Simulation summary

Task: estimate the DFT (r2SCAN) result for a (110) film of K2CuO2 (about 11 Å thick (on the ordered crystal's own axes), with Ni for the outermost Cu).
Answer: largest spin moment on one atom 1.328 μB

Q: What does hybrid DFT (HSE06) give for monoclinic O8 Sc2 V3 [C2/m]?
A: The largest spin moment on one atom is 1.799 μB.

Q: What does r2SCAN+D3(BJ) give for the (100) surface of Cs4RhO4 [I4/m] (8.6 Å film) (remark: not the ground state)?
A: The largest spin moment on one atom is 1.443 μB.

Task: estimate the DFT (LDA) result for a neutral Y vacancy (site 1 of 2) in Y2H2BrI3 [P3m1] (32-atom cell).
Answer: largest spin moment on one atom 0.082 μB

Task: estimate the hybrid DFT (HSE06) result for monoclinic pentavanadium octasulfide (V₅S₈) [C2/m].
Answer: largest spin moment on one atom 1.956 μB
Measurements on V5S8 (C2/m) find an ordered moment of 1.5 μB (for V, neutron diffraction).

Q: What does r2SCAN+rVV10 give for orthorhombic Bi1 Cl1 Mn1 S2 [Pnma] (remark: not the ground state)?
A: The largest spin moment on one atom is 4.511 μB.

Q: What does hybrid DFT (HSE06) give for BaFeTeO6 [P312] (remark: doubtful: the run may have ended in a false, metastable or unconverged electronic or spin state)?
A: The largest spin moment on one atom is 2.037 μB.

Task: estimate the DFT (PBEsol) result for a (11-20) film of FrCrSe2 (about 8 Å thick (on the ordered crystal's own axes), with Na for the outermost Fr).
Answer: largest spin moment on one atom 3.033 μB

Task: estimate the BEEF-vdW result for hexagonal Ga1 La3 Mn1 S7 [P6₃] (remark: not the ground state).
Answer: largest spin moment on one atom 4.259 μB

Q: What does HSE12 give for monoclinic C1 Cl2 Eu2 N2(100) [C2/m] (9.4 Å thick film)?
A: The largest spin moment on one atom is 6.870 μB.

Q: What does DFT (LDA) give for cubic Br6 Rb2 Re1 [Fm3̄m] (remark: not the ground state)?
A: The largest spin moment on one atom is 2.098 μB.

Q: What does r2SCAN+rVV10 give for monoclinic Ca2 Mn1 O6 Ta1 [P2₁/m]?
A: The largest spin moment on one atom is 3.475 μB.

Q: What does r2SCAN+rVV10 give for a neutral interstitial He atom in trigonal Ag1 F6 K1 Ru1 [P312] (27 atoms/cell) (remark: doubtful: the cells may differ in a second way, such as a distortion that only some of them made, so their differences needn't come from the stated change)?
A: The largest spin moment on one atom is 1.320 μB.

Task: estimate the N12-SX result for scheelite-type neodymium(III) arsenate.
Answer: largest spin moment on one atom 2.848 μB

Q: What does SCAN+rVV10 give for trigonal Cr1 Cs2 H6 Mg1 [P3̄m1]?
A: The largest spin moment on one atom is 1.987 μB.

Q: What does PBE0 give for a neutral Li interstitial in Rb2ZnGe [Cmcm] (32-atom cell)?
A: The largest spin moment on one atom is 0.056 μB.

Task: estimate the optB88-vdW result for a neutral F vacancy (next to 1 Al and 1 Mg) in orthorhombic Al1 F7 Mg1 Na2 [Imma] (44 atoms/cell) (remark: doubtful: differences from other cells or methods may come from unequal k-meshes, smearings or other settings).
Answer: largest spin moment on one atom 0.356 μB

Q: What does DFT (PBEsol) give for a substitutional Cd impurity at the Cu site (next to 3 Ag, 3 Co and 6 Cu) in trigonal Ag2 Co1 Cu1 [P3m1] (8.33% Cd substitution)?
A: The largest spin moment on one atom is 1.795 μB.

Task: estimate the r2SCAN+rVV10 result for cubic O7 Si2 V2 [Fd3̄m].
Answer: largest spin moment on one atom 1.565 μB

Q: What does hybrid DFT (HSE06) give for the (010) surface of Sr2CeIrO6 [P21/c] (8.8 Å film)?
A: The largest spin moment on one atom is 0.503 μB.

Task: estimate the DFT (PBEsol) result for orthorhombic Cl1 O3 Se1 Sm1(010) [Pnma] (7.1 Å thick film).
Answer: largest spin moment on one atom 4.941 μB

Task: estimate the DFT (r2SCAN) result for a substitutional Ru impurity at the Si site in pyrite-type SiN₂ (6.25% Ru substitution) (remark: doubtful).
Answer: largest spin moment on one atom 1.205 μB

Task: estimate the DFT (PBEsol) result for monoclinic F4 Mg1 Mn1(001) [C2/c] (5.5 Å thick film).
Answer: largest spin moment on one atom 4.269 μB

Q: What does WC give for monoclinic Ag2 Al1 Co3(100) [C2/m] (16.2 Å thick film)?
A: The largest spin moment on one atom is 1.707 μB.

Task: estimate the DFT (r2SCAN) result for tetragonal Cr1 Cs4 Te4(110) [I4̄2m] (5.3 Å thick film).
Answer: largest spin moment on one atom 2.856 μB

Task: estimate the DFT (LDA) result for orthorhombic manganese germanium nitride (MnGeN₂) [Pna2₁].
Answer: largest spin moment on one atom 4.425 μB
Experiment gives MnGeN2 (Pna21) an ordered moment of 3.5 μB (for Mn, 298 K).

Q: What does hybrid DFT (HSE06) give for trigonal La1 Mn1 O6 Sb1(112̄0) [P312] (10.2 Å thick film)?
A: The largest spin moment on one atom is 2.748 μB.

Task: estimate the r2SCAN-L result for MgVO3 [Cmcm].
Answer: largest spin moment on one atom 0.988 μB

Q: What does DFT (r2SCAN) give for D03 Fe₃Ga?
A: The largest spin moment on one atom is 2.719 μB.
In experiments on Fe3Ga (Fm-3m), the ordered moment is 2.5 μB (for Fe).

Q: What does hybrid DFT (HSE06) give for a (001)-cut slab of Cr1 Ra1 S2 (about 9 Å thick, orientation given in the ordered crystal's axes, with tellurium in place of the outermost sulfur)?
A: The largest spin moment on one atom is 3.513 μB.

Q: What does SCAN+rVV10 give for a substitutional Ru impurity at the Ga site in delafossite copper gallium oxide [R3̄m] (25% Ru substitution) (remark: doubtful: the run may have ended in a false, metastable or unconverged electronic or spin state)?
A: The largest spin moment on one atom is 0.743 μB.

Task: estimate the DFT (r2SCAN) result for a substitutional Pt impurity at the Be site in wurtzite beryllia [P6₃mc] (substitution level 1/18) (remark: doubtful: two programs disagree under PBEsol).
Answer: largest spin moment on one atom 1.265 μB